Simulation summary

Compound, Space group, Case, Method, Theoretical band gap [eV], experiment
orthorhombic GaAlPAs, "Pmm2, #25", "+1% equibiaxial strain in (001), other strain components zero", HSE03, 1.92, -
tetragonal LaYAl2O6, "P4/mmm, #123", -, HSE06@PBE, 4.86, -
tetragonal CdZnSe2, "P-4m2, #115", -, HSE06@PBE, 1.54, "CdZnSe2 (alloy, F-43m): band gap = 2.1 eV (experimental value quoted from Adachi's 2009 compilation)"
trigonal GaAlN2, "P3m1, #156", "P3m1 configuration, 17% heteroatomic pairs", GW (G0W0@PBE), 3.71, -